Task: estimate the GGA-PBE result for NiSi2 (space group Fm-3m) (at 4.5 GPa).
Answer: volume 13.1 Å³/atom
Measurements on NiSi2 (Fm-3m) at ambient pressure find a volume of 13.17 Å³/atom (diffraction).

Task: estimate the LDA result for Sb3N5 (space group Imm2) (remark: doubtful: it relaxed to a cell whose proportions differ from the given one's by over 8%).
Answer: volume 12.8 Å³/atom

Q: What does SevenNet-0 (machine-learned potential) give for NaAgO (space group F-43m)?
A: The lowest optical phonon at the zone centre (negative if imaginary) is 126.1 cm⁻¹.

Task: estimate the GGA-PBE result for Hf2ZrCN2 (space group C2) (+1.2% (001) biaxial strain).
Answer: lattice constant a 5.688 Å, lattice constant b 9.874 Å, lattice constant c 5.592 Å, density 10.96 g/cm³, mean distance to the nearest neighbour 2.286 Å and shortest distance from Hf to its first shell of neighbours 2.276 Å

Q: What does r²SCAN give for cobalt sulfoantimonide (CoSbS) (space group P2_13)?
A: The lowest optical phonon at the zone centre (negative if imaginary) is 119.4 cm⁻¹.

Task: estimate the GGA-PBEsol result for iron monoxide (FeO) (space group Fm-3m).
Answer: density of states within about 0.2 eV of the Fermi level 0.597 states/eV per atom, mean Fermi velocity 3.259 10⁵ m/s, spin polarisation near the Fermi level -99.37 % and largest spin moment on one atom 3.541 μB
Measurements on it find an ordered moment of 4.03 μB (for Fe, for the composition Fe₀.₉₉O, at 8 K, by neutron diffraction, on a powder).

Q: What does GGA-PBEsol give for ordered In0.5Al0.5P (space group P-4m2) (lattice parameters set to GaAlP2 values)?
A: The calculated band gap is 1.26 eV.
Experimentally, In0.5Al0.5P (zincblende random alloy, F-43m) has a smallest direct gap of 2.6 eV (film, low-temperature optical absorption).

Q: What does rSCAN give for HfSiC2 (space group P3m1)?
A: The calculated smallest direct gap is 1.527 eV.

Task: estimate the GGA-PBEsol result for a nanosheet of WSSe (remark: doubtful).
Answer: electron affinity 4.00 eV

Q: What does PET-OMAD-S+D3(BJ) (machine-learned potential) give for BaCdF2Cl2 (space group R-3m) (remark: without LO-TO splitting)?
A: The top optical phonon is 334 cm-1.

Task: estimate the r²SCAN result for RbCuO (space group I4/mmm) (initially I4/mmm).
Answer: energy of formation -1.08 eV/atom

Task: estimate the GGA-PBEsol result for MnFePtNi5 (space group Imma).
Answer: energy of formation -0.13 eV/atom